| Crystal | Space group | Case | lab value | Method | Remark | Result |
|---|---|---|---|---|---|---|
| PrTlMo2O8 | P4/nnc | - | - | TASK | - | maximum local spin moment 1.816 μ_B |
| Cs₄CrTe₄ (1 1 0) | I-42m | t_film = 5.3 Å | - | HSE | - | maximum local spin moment 3.169 μ_B |
| NiSeO₃ (1 0 0) | Pnma | t_film = 11.7 Å | - | r2SCAN+rVV10 | not the ground state | maximum local spin moment 1.713 μ_B |
| VMo2CrO6 | R3 | - | - | LDA | doubtful | maximum local spin moment 0.195 μ_B |
| CaMnP2O7 | P-1 | - | - | HLE17 | - | maximum local spin moment 4.689 μ_B |
| In₃Ga₃P₂As₄ | P3m1 | neutral In-site vacancy (VIn) (next to 1 As and 3 P), 48-atom supercell | - | LDA | - | maximum local spin moment 0.185 μ_B |
| Na₃SmBr₆ (11-20) | R-3 | t_film = 3.7 Å | - | HSE | - | maximum local spin moment 4.962 μ_B |
| PbMnBr₄ | P2/m | 2D slab, 3 layers thick | - | HSE06+D3 | - | maximum local spin moment 4.581 μ_B |
| EuCl₂ | Pnma | - | - | GGA-PBEsol | - | maximum local spin moment 6.881 μ_B |
| Ni₄ZnO₅ | C2/m | - | - | HISS | not the ground state | maximum local spin moment 1.769 μ_B |
| NiCu3Al2 | P3m1 | Zn substituting for Al (site 1 of 4), 25% Zn | - | BLYP+SOC | - | maximum local spin moment 0.076 μ_B; largest single-atom μ_orb (magnitude) 0.011 μ_B |
| CuCrO2 | Cmcm | - | CuCrO2 (R-3m): ordered moment = 2.8 μB (single crystal, for Cr, 5 K, neutron diffraction) | GGA-PBEsol | - | maximum local spin moment 2.394 μ_B |
| Bi₂Si₃O₉ | P6₃/m | W on the Si site (WSi), 1-in-6 replacement | - | GGA-PBEsol | doubtful: two programs disagree under PBEsol | maximum local spin moment 0.802 μ_B |
| NpI₃ | Cmcm | 2D slab, 1 monolayer | - | HISS | - | maximum local spin moment 3.886 μ_B |
| FePd₂Zn | - | film, in (110) orientation,, roughly 8 Å in thickness, outermost Zn sites occupied by In | - | HSE | - | maximum local spin moment 3.483 μ_B |
| VSn₄Se₁₀ | C2/m | - | - | HSE03 | - | maximum local spin moment 1.868 μ_B |
| Fe₃GaSn₂ | P6/mmm | - | - | HSE | doubtful | maximum local spin moment 2.830 μ_B |
| NiC2O4 | P21/c | - | - | MS1 | not the ground state | maximum local spin moment 1.740 μ_B |
| AgNiO₂ (1 0 0) | C2/m | t_film = 10.4 Å | - | HSE | - | maximum local spin moment 0.895 μ_B |
| Mn₂SnF₆ | P-31m | - | - | GGA-PBEsol | - | maximum local spin moment 4.338 μ_B |
| Ba2LaRuO6 | P-1 | Lu substituting for Ba, 1 in 6 | - | AM05 | not the ground state; doubtful: differences from other cells or methods may come from unequal k-meshes, smearings or other settings | maximum local spin moment 1.713 μ_B |
| Rb₂AgVSe₄ (1 0 0) | Fddd | t_film = 7.4 Å | - | r2SCAN+rVV10 | - | maximum local spin moment 2.136 μ_B |
| Cs₂CuMnI₆ | I4/mmm | - | - | LDA+U | - | maximum local spin moment 4.306 μ_B |
| monoclinic La₂MnNiO₆ | - | - | La2MnNiO6 (double perovskite): ordered moment = 3 μB (ceramic, for Mn, neutron diffraction) | AM05 | - | maximum local spin moment 2.701 μ_B |
| K₂NaCuF₆ | Fm-3m | - | - | optB88-vdW | - | maximum local spin moment 1.054 μ_B |
| CrAs₂ (1 1 0) | Cmc2₁ | t_film = 8.8 Å | - | rMS-RPBEl | - | maximum local spin moment 3.261 μ_B |
| H₂MnPCO₆ | C2/m | - | - | LDA | - | maximum local spin moment 4.826 μ_B |
| Cr₂CoGaO₆ | R3 | - | - | r²SCAN | doubtful: the moment doesn't fit the electron count, so bands are partly filled on this k-mesh | maximum local spin moment 2.989 μ_B |
| TaMn4Zn | F-43m | - | - | SCAN+rVV10 | doubtful | maximum local spin moment 0.915 μ_B |
| Mn₂GeSe₄ (1 0 1) | I-42m | t_film = 15.2 Å | - | LDA | not the ground state | maximum local spin moment 4.174 μ_B |
| Ta2Co6B | Fm-3m | - | - | HISS | - | maximum local spin moment 1.104 μ_B |
| Ba2FeBiO6 | I4/mmm | - | - | HSE | not the ground state | maximum local spin moment 3.286 μ_B |